Calculated properties

formula; space group; case; functional; remark; result; measured
ZnPbTe2; #123; -; SG4; -; average volume per atom 28.1 Å³ per atom; -
Rh5PtAl6; Cmmm; -; HSE06; -; formation energy -1.30 eV per atom; -
Ga3Al2As5; #119; under uniaxial strain of +3% in the [100] direction; PET-MAD-S 1.6 (machine-learned potential); -; "elastic strain energy 6.167 meV/atom; uniaxial stress σ (positive in tension) 2.971 GPa"; -
BaTaO3; Pm-3m; on the lattice of BaPuO3; HSE06; -; calculated electronic band gap 0.00 eV; -
HfGeO4; #141; -; PBEsol; -; average volume per atom 11.6 Å³ per atom; HfGeO4 (I41/a): volume = 10.34 Å³/atom (diffraction)
Zn6S3Se2Te; #160; +4.5% [0001]/[1-100] shear strain; HSE06; -; "average nearest-neighbor distance 2.399 Å; shortest Zn–neighbor distance in the first coordination shell 2.333 Å; longest Zn–X distance (X = first-shell neighbor) 2.657 Å"; -
Cu2CrSiSe4; #31; (100) in-plane biaxial strain of +1.2%; vdW-DF2; -; net spin moment 0.50 μB per atom; -
dimorphite (As4S3); Pnma; +0.5% biaxial strain in the (001) plane; rev-vdW-DF2; -; average volume per atom 25.8 Å³ per atom; unstrained As4S3 (Pnma): volume = 26.28 Å³/atom (diffraction)
FeSi5; #140; with the lattice vectors of FeGa5; HSE12; -; calculated electronic band gap 0.00 eV; -
W3Pb; #223; -; PBEsol; -; density of states N(E) averaged over approximately EF ± 0.2 eV 0.565 states/eV per atom; -
CoIr3Ga4; Im-3m; -; PET-OMat-S (machine-learned potential); -; average volume per atom 13.8 Å³ per atom; -
Au8Ag3; #12; (001) in-plane biaxial strain of -3%; HSE06; -; density of states N(E) averaged over approximately EF ± 0.4 eV 0.222 states/eV per atom; -
RbCrTe2O8; #147; -; mBJ; -; largest atomic spin magnetic moment 2.733 Bohr magnetons; -
MnSeO4; #63; -; r2SCAN; -; "cell parameter a 5.574 Å; length of lattice vector b 8.352 Å; lattice parameter c 6.774 Å; density ρ 4.169 g/cc; average nearest-neighbor distance 1.727 Å; shortest O–neighbor distance in the first coordination shell 1.639 Å"; density = 4.175 g/cm³ (α, NiSO4 type, X-ray density)
Ti4ZrFe5; #123; with the lattice vectors of Hf4ZrFe5; r2SCAN; doubtful; net spin moment 0.45 μB per atom; -
C12H10Cl2HgN2O4; #2; -; HSE06+D3(BJ); doubtful; harmonic mean of the directional hole effective masses 1.970 m₀; -